{"formula": "Ba₂ZrSnO₆", "sg": "Fm3̄m, No. 225", "xc": "PBEsol", "calculated Eg [eV]": 4.1, "observed": "BaZr0.5Sn0.5O3 (alloy, Pm-3m): band gap 4.2 eV (UV-vis diffuse reflectance at room temperature)"}
{"formula": "GaScO3", "sg": "Cm", "case": "+3.6% shear strain between [001] and [010]", "xc": "PET-OMAD-S (machine-learned potential)", "E_strain [meV/atom]": 2.779, "shear stress [GPa]": 2.186}
{"formula": "BiMn2ScO6", "sg": "R3", "xc": "PBE", "remark": "doubtful: the gap is so narrow that the bands may be crossed or inverted", "calculated Eg [eV]": 0.1}
{"formula": "Cs₂AgBiBr₆ double perovskite", "case": "-2.25% strain along the [111] axis, no transverse cell relaxation", "xc": "PBEsol", "remark": "without LO-TO splitting", "highest phonon wavenumber at q = 0 (without LO–TO splitting) [cm-1]": 182, "observed": "unstrained Cs2AgBiBr6 (Fm-3m): highest zone-centre phonon 177.3 cm⁻¹ (single crystal, multi-wavelength Raman spectroscopy)"}